When AgNaPbSe$_2$ (No. 13) is calculated with HSE06, the volume is 28.1 Å³ per atom.
When CuMo$_2$O$_8$Zn (No. 2) (at p = 8 GPa) is calculated with PBEsol, the volume is 10.4 Å³ per atom.
We ran SevenNet-l3i5+D3(BJ) (machine-learned potential) on La2Nb2SiO9 (C2/m) and found that its volume is 13.1 Å³ per atom.
When Ba$_2$NbO$_4$ (No. 139) is calculated with r2SCAN, the volume is 16.1 Å³ per atom.
When Sn$_4$Te$_5$Zn (No. 166) is calculated with PET-OMat-S (machine-learned potential), the volume is 30.9 Å³ per atom.
We ran LDA on CuPt$_2$ (No. 227) and found that its volume is 15.6 Å³ per atom.
We ran r2SCAN on Co$_2$FePt$_5$ (No. 38) and found that its volume is 14.1 Å³ per atom.
We ran LDA+U on BGdPd$_3$ (No. 221) and found that its volume is 15.2 Å³ per atom. When it is measured, the volume is 14.25 Å³/atom (diffraction).
When IrY$_3$ (No. 63) (at p = 2 GPa) is calculated with r2SCAN, the volume is 26.3 Å³ per atom.
We ran PBEsol on NbS$_5$Se$_3$Sn$_3$ (No. 8) (at p = 1 GPa) and found that its volume is 23.3 Å³ per atom.
We ran WC on Na3Ba3P2Bi (P-62m) (at 3 GPa) and found that its volume is 27.9 Å³ per atom.
We ran HSE06 on GePt (No. 194) and found that its volume is 17.0 Å³ per atom. Experiment gives GePt (Pnma) a volume of 16.08 Å³/atom (diffraction).
When Mn$_2$NiSn (No. 123) is calculated with PBEsol, the volume is 13.5 Å³ per atom.
We ran MACE-MPA-0+D3(BJ) (machine-learned potential) on PtS$_4$Zr (No. 10) (+2% (100) biaxial strain) and found that its volume is 20.7 Å³ per atom.
We ran r2SCAN on Na$_2$NbO$_6$Ta (No. 146) and found that its volume is 11.9 Å³ per atom.
When Ti6ZnGa (Pm-3) (+1.5% biaxial strain in the (001) plane) is calculated with r2SCAN, the volume is 16.4 Å³ per atom.